First-principles data

YPd2Zn3 [P6/mmm]; PBEsol; average volume per atom 16.6 Å3/atom
As1 Cs2 F6 Rb1 [Fm-3m, #225]; PBEsol+D3(BJ); bulk modulus B 43 GPa
As1 Ge1 S3 [C2/m, #12]; r2SCAN+rVV10; volumetric mass density 3.543 g/cm3; mean NN distance 2.287 Å; lattice parameter a 13.59 Å; b 3.534 Å; c 9.609 Å; β (conventional cell) 98.05 °; vs measured: As1 Ge1 S3 (amorphous): density = 3.07 g/cm³
Al4 As2 Ga1 Sb3 [I-4m2, #119], under biaxial strain of -1% in the (001) plane; PBEsol; calculated minimum direct band gap 0.922 eV
Rh1 V7 [I4/mmm, #139]; MACE-MPA-0 (machine-learned potential); bulk modulus B 206 GPa
WSe2 [P-3m1], at 8 GPa; GFN1-xTB (tight binding); average volume per atom 16.6 Å3/atom; vs measured: WSe2 (P63/mmc) at ambient pressure: volume = 20.15 Å³/atom (diffraction)
2H-SrNiO3; PBEsol; mh* (harmonic average over directions) 3.222 mₑ
Co3 Fe2 Pt1 [P-3m1, #164]; PET-OMat-S (machine-learned potential); lowest zone-centre optic mode frequency (negative when imaginary) 122.7 cm-1
ordered Cd0.75Zn0.25Te [P-43m, #215]; MS-PBEl; electron band mass 0.08 mₑ
Nb2CoSb [P21/m]; HSE06 (remark: doubtful; without LO-TO splitting); highest optical phonon frequency at Γ 273 cm-1
Ga2 Mn1 Ni1 Sr1 [C2, #5]; HISS; magnetization M 0.75 Bohr magnetons per atom
Hf1 O6 Sr2 Zr1 [C2/m, #12]; r2SCAN; bulk modulus B 164 GPa